Simulation summary

r2SCAN meta-GGA run on CoNi3Se4 (space group P-43m, cubic) finished: bulk modulus = 52 GPa
r2SCAN meta-GGA run on CeNi (space group Cmcm, orthorhombic) finished: shear modulus = 14.3 GPa, Young's modulus = 39.5 GPa, Poisson ratio = 0.38, density = 8.05 g/cm³, hydrostatic bulk modulus = 54.0 GPa, universal anisotropy index = 0.79 [experimental value: bulk modulus = 22 GPa (powder, 298 K, X-ray diffraction in a diamond anvil cell)]